Crystal, Symmetry, System, Functional, Remark, Result, measured
Pb4SSe3, Cmmm, "I-for-Se substitution (site 1 of 2), site fraction 1/12", r2SCAN meta-GGA, "doubtful: the k-mesh, or the interpolation on it, may be too coarse", unit-cell parameter a 8.771 angstrom; length of lattice vector b 12.35 angstrom; c lattice constant 4.337 angstrom, -
Zn5HgCd2S8, Cm, "P-for-S substitution (site 8 of 8), doped with 6.25% phosphorus", r2SCAN meta-GGA, -, unit-cell parameter a 14.69 angstrom; length of lattice vector b 3.882 angstrom; c lattice constant 13.82 angstrom; mean dopant-site bond length (CN = 4) 2.415 angstrom; change in average atomic volume 0.040 %, -
ScTe, P4/nmm, -, r2SCAN meta-GGA, -, unit-cell parameter a 4.028 angstrom; c lattice constant 6.301 angstrom, -
Ga6P3As2Sb, Cm, -, r2SCAN meta-GGA, -, unit-cell parameter a 13.22 angstrom; length of lattice vector b 3.987 angstrom; c lattice constant 11.27 angstrom, -
Zr5Te4, I4/m, -, r2SCAN meta-GGA, -, unit-cell parameter a 10.86 angstrom; c lattice constant 3.882 angstrom; density ρ 7.013 g cm⁻³; average nearest-neighbor distance 2.952 angstrom; shortest nearest-neighbor distance 2.934 angstrom, "a = 10.766, c = 3.842 Å (293 K, diffraction)"
Ga, Cmcm, -, r2SCAN meta-GGA, -, unit-cell parameter a 2.787 angstrom; length of lattice vector b 7.905 angstrom; c lattice constant 3.286 angstrom; density ρ 6.396 g cm⁻³; average nearest-neighbor distance 2.692 angstrom; shortest nearest-neighbor distance 2.692 angstrom, "a = 2.9, b = 8.13, c = 3.17 Å (257 K, diffraction, on the paper's own axes); Ga (face-centred orthorhombic, Cmce): density = 5.91 g/cm³ (293 K)"
In2NP, P3m1, "O-for-N substitution (site 2 of 4), site fraction 1/12", r2SCAN meta-GGA, -, unit-cell parameter a 3.868 angstrom; c lattice constant 25.20 angstrom; mean dopant-site bond length (CN = 4) 2.342 angstrom; change in average atomic volume 0.344 %, -
AlIn6P7, R3m, "Zn-for-In substitution (site 4 of 6), doped with 5.56% zinc", r2SCAN meta-GGA, -, unit-cell parameter a 4.115 angstrom; c lattice constant 70.60 angstrom; mean dopant-site bond length (CN = 4) 2.387 angstrom; change in average atomic volume -1.307 %, -
Ga5Fe, I4/mcm, -, GGA-PBEsol, -, unit-cell parameter a 6.261 angstrom; c lattice constant 9.447 angstrom, -
Au5In9Sn, Cm, "Zn substituting for Au (site 1 of 5), 1 in 15", GGA-PBEsol, -, unit-cell parameter a 8.055 angstrom; length of lattice vector b 4.639 angstrom; c lattice constant 19.02 angstrom; mean dopant-site bond length (CN = 8) 2.816 angstrom; change in average atomic volume -0.058 %, -
L10 PtFe, -, "Cd-for-Pt substitution, site fraction 1/16", r2SCAN meta-GGA, -, unit-cell parameter a 2.737 angstrom; c lattice constant 3.748 angstrom; mean dopant-site bond length (CN = 12) 2.757 angstrom; change in average atomic volume 0.929 %, -
HfSe3, P2_1/m, -, r²SCAN+rVV10, -, unit-cell parameter a 5.404 angstrom; length of lattice vector b 3.726 angstrom; c lattice constant 9.463 angstrom; β (conventional cell) 97.62 degrees, "a = 5.379 Å (295 K, powder X-ray diffraction, on the paper's own axes)"
TiHf3S2Se6, C2, -, HSE06+D3, -, unit-cell parameter a 12.66 angstrom; length of lattice vector b 7.310 angstrom; c lattice constant 6.238 angstrom; density ρ 6.449 g cm⁻³; average nearest-neighbor distance 2.539 angstrom; β (conventional cell) 90.29 degrees, -
Ni, R-3m, -, GGA-PBEsol, -, unit-cell parameter a 2.447 angstrom; c lattice constant 18.06 angstrom; density ρ 9.368 g cm⁻³; average nearest-neighbor distance 2.447 angstrom; shortest nearest-neighbor distance 2.447 angstrom, "Ni (cubic, Fm-3m): density = 8.9 g/cm³ (293 K)"
GaIn6As7, Cm, -, r2SCAN meta-GGA, -, unit-cell parameter a 7.412 angstrom; length of lattice vector b 4.279 angstrom; c lattice constant 24.56 angstrom, -
Fe3Co2Ni5, P3m1, "Cu substituting for Ni (site 5 of 5), 20% Cu", GGA-PBEsol, -, unit-cell parameter a 2.464 angstrom; c lattice constant 20.28 angstrom; mean dopant-site bond length (CN = 12) 2.497 angstrom; change in average atomic volume 0.835 %, -